## TaNbSe2S2I4, nanosheet, +0.75% in-plane uniaxial strain perpendicular to the shortest lattice vector
DFT-PBEsol results
computed E_g^dir: 1.425 eV

## PdSn4 [Ccce]
DFT-r2SCAN results
cell volume per atom: 24.2 Å^3/atom
observed: volume 23.55 Å³/atom (diffraction)

## Pt8In2P [P4/mmm]
PET-OMAD-S (machine-learned potential) results
remark: without LO-TO splitting
highest phonon wavenumber at q = 0 (without LO–TO splitting): 332 cm^-1

## yttrium(III) oxide (Y2O3) [P-42_1c]
DFT-PBEsol results
remark: doubtful
directional harmonic mean hole mass ⟨1/m_h*⟩⁻¹: 2.744 m0

## WMo2Si6 [C222], ε_[001] = -2.4%, uniaxial
TPSS results
strain energy per atom: 9.953 meV atom⁻¹
axial stress under uniaxial loading (tensile positive): -10.09 GPa

## MgZn2O3 [Cm], (001)-plane biaxial strain: +0.75%
DFT (LDA) results
longest center-to-vertex distance in the Mg coordination polyhedron: 1.959 angstrom
out-of-plane strain ε_⊥ for the (001) orientation: -0.907 %

## hcp ruthenium metal
EAM (force field) results
cell volume per atom: 13.6 Å^3/atom
observed: volume 13.55 Å³/atom (diffraction)

## WMoS4, sheet, +1.5% uniaxial strain in its plane, at right angles to a shortest lattice vector
HSE06@PBE results
computed bandgap energy: 2.31 eV

## MoRu [Pm-3m]
DFT-PBEsol results
remark: doubtful
net magnetization: 0.00 μ_B/atom

## WCo3PtNi3 [P-4m2], ε_[110] = +2%, uniaxial
DFT-PBEsol results
net magnetization: 0.40 μ_B/atom

## SnZnO2 [R-3m]
rev-vdW-DF2 results
computed E_g^dir: 0.763 eV

## Ti6CN5 [C2/m], (001)-plane biaxial strain: -1.5%
GFN1-xTB (tight binding) results
strain energy per atom: 4.731 meV atom⁻¹
⟨σ_∥⟩ (tension positive): -6.301 GPa

## copper germanide (Cu3Ge) [P-6m2], (0001)-plane biaxial strain: -1.5%
DFT-PBEsol results
cell volume per atom: 12.6 Å^3/atom

## WMo7 [P2/m], +3.6% shear strain between [001] and [010]
EAM (force field) results
strain energy per atom: 7.823 meV atom⁻¹
τ: 4.443 GPa

## Pb2CoMgO4 [P4/mmm]
DFT-r2SCAN results
computed bandgap energy: 0.00 eV

## InBAl2Sb4 [Pmm2]
DFT-PBEsol results
cell volume per atom: 27.2 Å^3/atom

## Al2Ga2PAs3 [R3m]
DFT-r2SCAN results
remark: doubtful: it includes the strain energy of another functional's geometry
formation energy: -0.57 eV per atom

## ScTaSiGe [Pmc21]
SevenNet-l3i5 (machine-learned potential) results
lowest Γ-point phonon frequency excluding acoustic modes (imaginary reported as negative): 92.17 cm^-1

## TiTe2, sheet
DFT-PBE results
work function φ: 4.84 eV

## In5AlP6 [P-4m2], +2.4% strain along [001], no Poisson relaxation
DFT-PBE results
computed E_g^dir: 0.586 eV

## cubic perovskite cesium manganese trifluoride, at the lattice parameters of CsCdF3
DFT-PBEsol results
ν (Hill average): 0.278
shear sound speed (polycrystalline): 2.184 km/s
Debye temperature from elastic wave velocities: 277.9 K

## AgMg [R-3m]
AM05 results
ρλ product along [001]: 9.030 10⁻¹⁶ Ω m²

## Ni2PI [P3m1]
MACE-MPA-0 (machine-learned potential) results
remark: doubtful: it relaxed to a cell whose proportions differ from the given one's by over 8%
formation energy: -0.09 eV per atom

## CaGa [Cmcm]
PET-OMat-S (machine-learned potential) results
cell volume per atom: 26.3 Å^3/atom